DFT results

In the lab, bulk TiO2 (anatase, I41/amd) shows a smallest direct gap of 3.5 eV. When a (100)-oriented surface of titanium(IV) oxide(B) (thickness t = 11.6 Å) is calculated with PBE, the theoretical smallest direct gap is 1.988 eV.
Experiment gives bulk CaTiO3 (orthorhombic perovskite, Pnma) a smallest direct gap of 3.5 eV (Gamma-Gamma, approximate). When the (001) surface of orthorhombic CaTiO3 (Pnma) (8.0 Å film) is calculated with HSE06, the theoretical smallest direct gap is 3.832 eV.
We ran HSE06@PBE on a (10$\bar{1}$0) surface slab of zinc monoselenide (thickness t ≈ 14 Å) and found that its theoretical smallest direct gap is 2.658 eV.
We ran PBE+D3(BJ) on a (001)-oriented ordered Ge$_{0.5}$Si$_{0.5}$O$_{2}$ surface (P2$_{1}$/c) (thickness t = 7.0 Å) and found that its theoretical smallest direct gap is 2.876 eV.
When a (010)-oriented La$_{2}$YLuO$_{6}$ surface (Cm) (thickness t = 5.7 Å) is calculated with PBE, the theoretical smallest direct gap is 2.638 eV.
As measured, bulk SnO (P4/nmm) has a smallest direct gap of 2.5 eV. When a 2D sheet of tin(II) oxide (Pmn2$_{1}$) (1 ML) is calculated with rVV10, the theoretical smallest direct gap is 2.827 eV.
Experimentally, bulk Sn3N4 (Fd-3m) has a band gap of 1.6 eV (powder, soft X-ray absorption and emission spectroscopy). When a (0001)-oriented β-tritin tetranitride surface (thickness t = 3.5 Å) is calculated with PBE+D3, the theoretical smallest direct gap is 1.404 eV.
When a (010)-oriented ordered InBr$_{0.5}$I$_{0.5}$ surface (Amm2) (thickness t = 7.0 Å) is calculated with PBEsol, the theoretical smallest direct gap is 1.622 eV.